* Ga₃Cu₃SiSe₈ [P4̄]: DFT-r2SCAN lowest optical phonon frequency at Γ (imaginary shown as negative) 59.90 cm^-1
* anti-ThCr2Si2-type BiLa₂O₂, biaxial ε∥ = -0.8%, (001) plane: v2-sregTM density of electronic states g(E) within roughly 0.2 eV on either side of the Fermi level 0.156 states/eV per atom
* BaPtSb [P-6m2]: rSCAN density of electronic states g(E) within roughly 0.2 eV on either side of the Fermi level 0.643 states/eV per atom, average Fermi velocity 4.688 10⁵ m/s
* CdPbSSe [C2/m]: DFT-PBEsol directional harmonic mean hole mass ⟨1/mh*⟩⁻¹ 0.468 m₀, G_Hill 25.37 GPa, aggregate Young's modulus Y (VRH) 67.18 GPa, Hill-averaged Poisson ratio 0.324, polycrystalline longitudinal sound velocity 3.607 km s⁻¹
* Pd₃GeSi₂ [P4/mmm]: DFT-PBEsol formation enthalpy -0.37 eV/atom
* ZrAl₂MgO₆ [P3̄m1]: B1WC calculated minimum vertical band gap 3.203 eV
* TeO2 [P212121]: DD-RSH-CAM calculated VBM–CBM gap 4.88 eV; vs measured: TeO2 (P41212): band gap = 3.58 eV (powder, 295 K, diffuse reflectance)
* SnAl₂Se [I4̄2d]: DFT-r2SCAN (remark: without LO-TO splitting) maximum zone-center phonon frequency (no LO-TO splitting) 347 cm^-1
* AuRaSeF [P4/nmm]: HSE12s calculated VBM–CBM gap 1.14 eV
* Cd₂SrBaO₂S₂ [P3m1]: DFT-PBEsol electron band mass 0.23 m₀
* CdSn₂O₂Cl₂ [C2/m]: r2SCAN+rVV10 average distance from the Cd site to its 2 nearest neighbors 2.253 angstrom
* WTiMo2Te8 [Pmm2]: r2SCAN+rVV10 formation enthalpy -0.32 eV/atom
* GaCoIr₂ [P4/mmm]: optB86b-vdW (remark: not the ground state) net spin moment 0.34 μB/atom
* Pd7Sb [Fm-3m]: DFT-r2SCAN room-temperature resistivity 44.5 μΩ cm
* SeO₂ [P4₂/mbc]: evGW0@PBEsol calculated VBM–CBM gap 5.65 eV
* Al₃FeZrY [R3m]: PET-OMat-S (machine-learned potential) second-order elastic constant C44 61.52 GPa, Hill-averaged Poisson ratio 0.249, polycrystalline longitudinal sound velocity 5.970 km s⁻¹, transverse sound velocity vt of the polycrystalline aggregate 3.449 km s⁻¹, Debye characteristic temperature from elastic data 435.9 K
* Al₃As₂Bi [P3m1], in the Al₃As₂Sb lattice: DFT-PBEsol (remark: doubtful: the gap is so narrow that the bands may be crossed or inverted) calculated minimum vertical band gap 0.030 eV
* α-Ti: DFT-r2SCAN second-order elastic constant C33 197.7 GPa, second-order elastic constant C44 51.81 GPa, Hill-averaged Poisson ratio 0.306, polycrystalline longitudinal sound velocity 6.386 km s⁻¹, transverse sound velocity vt of the polycrystalline aggregate 3.376 km s⁻¹, Debye characteristic temperature from elastic data 434.4 K; vs measured: C33 = 181 GPa (α (hcp), single crystal, 298 K), C44 = 46.7 GPa (single crystal, 300 K), Poisson's ratio = 0.345 (polycrystal), longitudinal speed of sound = 6100 m/s (typical value), transverse speed of sound = 3125 m/s (298 K), Debye temperature = 426 K (hcp, 0 K, calorimetric)
* Ni₃Nb [Pmmn], uniaxial [010] strain of -1%: PET-OMAD-S (machine-learned potential) lowest optical phonon frequency at Γ (imaginary shown as negative) 141.8 cm^-1
* Cu₄NiTa [F4̄3m]: MS1 density of electronic states g(E) within roughly 0.2 eV on either side of the Fermi level 0.616 states/eV per atom
* Cu₂Ti₂C [R3̄m]: HSE12s+SOC calculated VBM–CBM gap 0.00 eV
* Au₂CdPd [F222]: PET-MAD-S 1.6 (machine-learned potential) maximum zone-centre vibrational frequency of the computational cell 160.3 cm^-1, enthalpy of mixing ΔH_mix from the I4/mmm end members PdAu₃ and PdCd₃ -125.5 meV atom⁻¹
* MoV₅ [P4/mmm]: PET-MAD-S 1.6 (machine-learned potential) formation enthalpy -0.06 eV/atom
* PbGe₉ [Cm]: r2SCAN+rVV10 calculated VBM–CBM gap 0.00 eV
* TeCl3 [Cm]: HSE06+D3 minimum first-shell distance around Cl 2.365 angstrom, longest center-to-vertex distance in the Cl coordination polyhedron 2.700 angstrom
* Ba2Cu [Amm2]: DFT (LDA) density of electronic states g(E) within roughly 0.2 eV on either side of the Fermi level 0.960 states/eV per atom, average Fermi velocity 3.036 10⁵ m/s
* Pb₃Pt₄Ti₄Si [Pmm2]: DFT-PBEsol transverse sound velocity vt of the polycrystalline aggregate 2.133 km s⁻¹, Debye characteristic temperature from elastic data 265.1 K
* HgZnCd₂Be₂S₆ [Cm]: DD-r2SCANH calculated minimum vertical band gap 2.803 eV
* In₂SrO₄ [P2₁]: MACE-MPA-0 (machine-learned potential) mean atomic volume 16.4 Å^3/atom; vs measured: In2SrO4 (Pnma): volume = 13.10 Å³/atom (diffraction)
* ScSbSeTe₂ [C2/m]: PET-MAD-S 1.6+D3(BJ) (machine-learned potential) lowest optical phonon frequency at Γ (imaginary shown as negative) 38.61 cm^-1
* Pt₂Si₂S₅O [Cm]: DFT-PBEsol (remark: doubtful: it includes the strain energy of another functional's geometry) enthalpy of mixing ΔH_mix from the C2/m end members PtSiS₃ and PtSiO₃ -14.36 meV atom⁻¹
* Al₄P₂AsSb [P4̄2m]: GFN1-xTB (tight binding) lowest optical phonon frequency at Γ (imaginary shown as negative) 44.90 cm^-1